DFT (LDA) gives Ge4C in C2/m an average volume per atom of 17.2 Å3/atom. DFT-r2SCAN predicts that rock-salt InN in Fm-3m has an average volume per atom of 12.6 Å3/atom. In experiments on InN (P63mc), the volume is 15.39 Å³/atom (diffraction). GFN1-xTB (tight binding) predicts that 4H-Ge (+2% biaxial strain in the (0001) plane) has an average volume per atom of 25.0 Å3/atom. When unstrained Ge (Fd-3m) is measured, the volume is 22.64 Å³/atom (298 K, diffraction). MACE-MPA-0 (machine-learned potential) predicts that Co3Ni2Si10 in C2/m has an average volume per atom of 13.1 Å3/atom. MACE-MPA-0 (machine-learned potential) predicts that CuW in P4/mmm has an average volume per atom of 14.0 Å3/atom. DFT-PBEsol predicts that In6Se7 in P2_1/m (at 6 GPa) has an average volume per atom of 22.7 Å3/atom. When In6Se7 (P21) at ambient pressure is measured, the volume is 25.55 Å³/atom (diffraction). DFT-PBE predicts that WMoO6 in P4/nmm has an average volume per atom of 14.4 Å3/atom. PBE+D3(BJ) gives zinc-blende InSb (+2% uniaxial strain along [001]) an average volume per atom of 35.2 Å3/atom. Measurements on unstrained InSb (F-43m) find a volume of 34.12 Å³/atom (diffraction). GFN1-xTB (tight binding) gives NbMoSe3S in P3m1 an average volume per atom of 18.2 Å3/atom. MACE-MPA-0 (machine-learned potential) predicts that ZnHg3Te4 in Cm has an average volume per atom of 35.1 Å3/atom. PET-OMat-S (machine-learned potential) predicts that Pb6Sn2Se3Te5 in Amm2 has an average volume per atom of 32.9 Å3/atom. PBE+D4 predicts that rock-salt CdTe in Fm-3m has an average volume per atom of 27.8 Å3/atom. In the lab, CdTe (F-43m) shows a volume of 34.01 Å³/atom (diffraction). DFT-PBEsol predicts that Co2Pt3Si10 in I4/mmm (+1.2% biaxial strain in the (001) plane) has an average volume per atom of 14.5 Å3/atom. DFT-PBEsol predicts that SnSi4C5 in I-4m2 (+3% biaxial strain in the (100) plane) has an average volume per atom of 11.9 Å3/atom. DFT-r2SCAN predicts that Sb in R-3 has an average volume per atom of 31.9 Å3/atom. Experimentally, Sb (R-3m) has a volume of 30.21 Å³/atom (299 K, diffraction). DFT-r2SCAN predicts that HfZr2SnO8 in C222 has an average volume per atom of 14.1 Å3/atom. PW91 predicts that GaAlN2 in P3m1 (+0.75% biaxial strain in the (0001) plane) has an average volume per atom of 11.5 Å3/atom. DFT-PBE predicts that α-AlH3 (-0.75% biaxial strain in the (10-10) plane) has an average volume per atom of 8.4 Å3/atom. When unstrained AlH3 (Pnnm) is measured, the volume is 9.52 Å³/atom (293 K, diffraction). DFT-PBEsol predicts that WC-type MoN in P-6m2 (-1% uniaxial strain along [1-100]) has an average volume per atom of 9.9 Å3/atom. Experimentally, unstrained MoN (P63mc) has a volume of 10.01 Å³/atom (diffraction). MACE-MPA-0 (machine-learned potential) gives fluorite-type PtAl2 in Fm-3m (-1% biaxial strain in the (001) plane) an average volume per atom of 17.3 Å3/atom. Experimentally, unstrained PtAl2 (Fm-3m) has a volume of 17.20 Å³/atom (diffraction). DFT-PBEsol gives BiAs in R3m an average volume per atom of 27.2 Å3/atom. DFT (LDA) predicts that MgTi2O4 in Fd-3m (at 5 GPa) has an average volume per atom of 10.2 Å3/atom. PET-MAD-S 1.6+D3(BJ) (machine-learned potential) gives O3-NaScO2 in R-3m (-1.2% uniaxial strain along [0001]) an average volume per atom of 11.3 Å3/atom. In experiments on unstrained NaScO2 (R-3m), the volume is 11.77 Å³/atom (diffraction). DFT-PBEsol predicts that corundum V2O3 in R-3c has an average volume per atom of 9.4 Å3/atom. In experiments on it, the volume is 9.91 Å³/atom (diffraction).